Calculated properties

compound  symmetry  case  theory  remark  volume [Å³ per atom]  lab value
Ta2Nb2CN  P3m1  -  WC  -  13.6  -
WC-type ruthenium monoboride  -  -  SOGGA  -  9.8  -
Ga3InP3Sb  Amm2  -  HSE06  -  23.7  -
RhSn2  I4/mcm  +1% biaxial strain in the (110) plane  MACE-MPA-0 (machine-learned potential)  -  20.4  unstrained RhSn2 (I4/mcm): volume 19.25 Å³/atom (diffraction)
Ta4NiIr7  C2/m  +1% biaxial strain in the (001) plane  r2SCAN  -  15.1  -
NiPtB2  I-4m2  at 4.5 GPa  r2SCAN  -  12.1  -
KAlSe2  R-3m, no. 166  -  r2SCAN  -  23.8  -
ZrNiGe  P4/nmm, no. 129  -  PET-OMat-S (machine-learned potential)  -  16.0  -
ScCo3B2  P6/mmm, no. 191  uniaxial strain ε = +3% along [11-20]  r2SCAN  -  10.2  unstrained ScCo3B2 (P6/mmm): volume 10.23 Å³/atom (diffraction)
Ga2PSb  R3m, no. 160  uniaxial strain ε = +1.2% along [0001]  r2SCAN  -  24.6  -
In5NP3As  R3m, no. 160  -  LDA  -  23.4  -
Rb2Na2MgZn3As4  Fmm2, no. 42  4.5 GPa  PBEsol  -  21.5  -
Ba2MnTeO6  Fm-3m, no. 225  -  HSEsol  not the ground state  13.5  volume 13.84 Å³/atom (100 K, diffraction)
Pd2Ga3  P-3m1, no. 164  -  PET-OMat-S (machine-learned potential)  -  17.0  -
Ag3AuCu2Sn2  Amm2, no. 38  -  HISS  -  17.5  -
CsRb3H4Po4  Imm2  -  r2SCAN  -  35.0  -
BaAlP2O8  P-3m1, no. 164  -  HSE06  -  13.6  -
Pd2CuAl3  P-3m1, no. 164  -  TM  -  13.7  -
TaVSn2  I4mm, no. 107  3 GPa  PBEsol  -  19.8  -
VAu  P4/mmm, no. 123  -  HSE06  -  15.2  -
V4MoAl  P4/mmm, no. 123  4 GPa  r2SCAN  -  13.6  -
MgSiSb2  Cm, no. 8  -  PBEsol  -  29.9  -
GaAlP2  R3m, no. 160  -  r2SCAN  -  20.4  -
phase III nitrate of potash  -  +0.5% isotropic strain within the (10-10) plane  r2SCAN+D3(BJ)  -  14.5  unstrained KNO3 (R3m): volume 15.04 Å³/atom (123 K, diffraction)